DFT results

[PBE] chalcopyrite AgGaS2 [I-42d]: lattice parameter a = 5.774 angstrom, lattice parameter c = 10.62 angstrom, crystal density = 4.533 g/cc, average nearest-neighbor distance ⟨d_NN⟩ = 2.379 angstrom, min. internuclear distance = 2.318 angstrom; vs lab value: a = 5.755 Å, density 4.72 g/cm³ (chalcopyrite, X-ray)
[LDA] beta-Ge3N4 [P63/m]: atomic volume = 12.1 A^3/atom
[LDA] InS [P63/mmc], sheet, 1 layer: E_vac − E_CBM = 4.66 eV
[r2SCAN+D4] γ-InSe, freestanding sheet, 2 layers: E_vac − E_CBM = 4.46 eV; vs lab value: InSe (layered, R3m): electron affinity 4.45 eV (few layers)